{"formula": "MnFe2", "sg": "Cmcm", "case": "+2.4% biaxial strain in the (100) plane", "xc": "r2SCAN", "lowest optical phonon at the zone centre (negative if imaginary) [cm⁻¹]": 157.0}
{"formula": "ordered EuCuSi0.5Ge0.5", "sg": "P-6m2, no. 187", "xc": "HSE06", "remark": "doubtful: it relaxed to a cell whose proportions differ from the given one's by over 8%", "lowest optical phonon at the zone centre (negative if imaginary) [cm⁻¹]": 68.29}
{"formula": "In2TlAl2Sb5", "sg": "Imm2, no. 44", "xc": "r2SCAN", "lowest optical phonon at the zone centre (negative if imaginary) [cm⁻¹]": 25.89}
{"formula": "L10 iron platinum", "case": "+3% uniaxial strain along [100], other dimensions held", "xc": "HSE12s", "lowest optical phonon at the zone centre (negative if imaginary) [cm⁻¹]": 149.7}
{"formula": "ordered AlP0.75As0.25", "sg": "P-4m2, no. 115", "case": "+0.8% uniaxial strain along [100]", "xc": "PBEsol", "lowest optical phonon at the zone centre (negative if imaginary) [cm⁻¹]": 92.31, "mean lattice thermal conductivity at 300 K [W/(m K)]": 41.20, "lattice thermal conductivity across the c axis at 300 K [W/(m K)]": 46.78, "lattice thermal conductivity along the c axis at 300 K [W/(m K)]": 30.04, "mean lattice thermal conductivity at 300 K with a single isotope of each element [W/(m K)]": 41.20}
{"formula": "tetragonal zircon BiVO4", "sg": "I41/amd", "xc": "PBEsol", "lowest optical phonon at the zone centre (negative if imaginary) [cm⁻¹]": 71.04, "mean lattice thermal conductivity at 300 K [W/(m K)]": 2.501, "lattice thermal conductivity across the c axis at 300 K [W/(m K)]": 2.148, "lattice thermal conductivity along the c axis at 300 K [W/(m K)]": 3.207, "mean lattice thermal conductivity at 300 K with a single isotope of each element [W/(m K)]": 2.502, "measured": "BiVO4 (C2/c): thermal conductivity 1.74 W/(m K) (polycrystal, 96% dense, 295 K, laser flash diffusivity with DSC heat capacity)"}
{"formula": "H2CdO2", "sg": "Cm", "case": "+1% biaxial strain in the (001) plane", "xc": "r2SCAN", "lowest optical phonon at the zone centre (negative if imaginary) [cm⁻¹]": 70.82, "mean electronic relative permittivity": 3.216, "long-wavelength refractive index (mean over directions)": 1.793, "measured": "unstrained H2CdO2 (P-3m1): refractive index 1.802 (at 589 nm, middle principal value)"}
{"formula": "K6Cd3O", "sg": "C2/m", "xc": "HSE06", "lowest optical phonon at the zone centre (negative if imaginary) [cm⁻¹]": 13.78}
{"formula": "Cs2YLuS4", "sg": "P-3m1, no. 164", "case": "on the lattice of Cs2LaLuS4", "xc": "PBEsol", "lowest optical phonon at the zone centre (negative if imaginary) [cm⁻¹]": 35.84, "mean electronic relative permittivity": 5.125, "long-wavelength refractive index (mean over directions)": 2.264, "birefringence (extraordinary less ordinary index)": -0.157}
{"formula": "TaFe2Rh", "sg": "I4/mmm", "xc": "r2SCAN", "lowest optical phonon at the zone centre (negative if imaginary) [cm⁻¹]": 124.0}
{"formula": "Ti2Nb3CN4", "sg": "P-6m2", "xc": "r2SCAN", "lowest optical phonon at the zone centre (negative if imaginary) [cm⁻¹]": 86.52}
{"formula": "RuIrNiAl3", "sg": "P3m1", "xc": "PET-OMat-S (machine-learned potential)", "lowest optical phonon at the zone centre (negative if imaginary) [cm⁻¹]": 153.1}
{"formula": "delta-Pd2Al3", "case": "at 4.5 GPa", "xc": "LDA", "lowest optical phonon at the zone centre (negative if imaginary) [cm⁻¹]": 159.1}
{"formula": "Ti2Ge", "sg": "I4/mcm, no. 140", "xc": "r2SCAN", "lowest optical phonon at the zone centre (negative if imaginary) [cm⁻¹]": 118.7}
{"formula": "Li2SiSe3", "sg": "Imm2, no. 44", "xc": "B3LYP", "lowest optical phonon at the zone centre (negative if imaginary) [cm⁻¹]": 65.46}
{"formula": "krypton (Kr)", "sg": "Pm-3n, no. 223", "xc": "rVV10", "lowest optical phonon at the zone centre (negative if imaginary) [cm⁻¹]": 13.28}
{"formula": "Ti2GeSSe5", "sg": "P3m1, no. 156", "xc": "r2SCAN+rVV10", "lowest optical phonon at the zone centre (negative if imaginary) [cm⁻¹]": 22.99}
{"formula": "W", "sg": "Pm-3n", "case": "+1% uniaxial strain along [110], other dimensions held", "xc": "MACE-MPA-0 (machine-learned potential)", "lowest optical phonon at the zone centre (negative if imaginary) [cm⁻¹]": 66.33}
{"formula": "TaNb2Cr2Mo", "sg": "Cmmm", "case": "+2.4% biaxial strain in the (010) plane", "xc": "HSE12", "lowest optical phonon at the zone centre (negative if imaginary) [cm⁻¹]": 75.83}
{"formula": "ordered In0.2Al0.8As0.8Sb0.2", "sg": "R3m, no. 160", "xc": "r2SCAN", "lowest optical phonon at the zone centre (negative if imaginary) [cm⁻¹]": 38.59}
{"formula": "Ba2IrO4", "sg": "I4/mmm", "case": "-0.5% uniaxial strain along [110]", "xc": "MACE-MPA-0 (machine-learned potential)", "lowest optical phonon at the zone centre (negative if imaginary) [cm⁻¹]": 80.14}
{"formula": "ordered Cd0.25Hg0.5Zn0.25S", "sg": "I-42m, no. 121", "xc": "PBEsol0+SOC", "lowest optical phonon at the zone centre (negative if imaginary) [cm⁻¹]": 37.18}
{"formula": "YRu2Ge2", "sg": "I4/mmm, no. 139", "case": "on the lattice of CaRu2Ge2", "xc": "HISS", "lowest optical phonon at the zone centre (negative if imaginary) [cm⁻¹]": 112.2}
{"formula": "B2PAs", "sg": "P-4m2", "case": "+1.5% biaxial strain in the (100) plane", "xc": "HSE06", "lowest optical phonon at the zone centre (negative if imaginary) [cm⁻¹]": 261.5}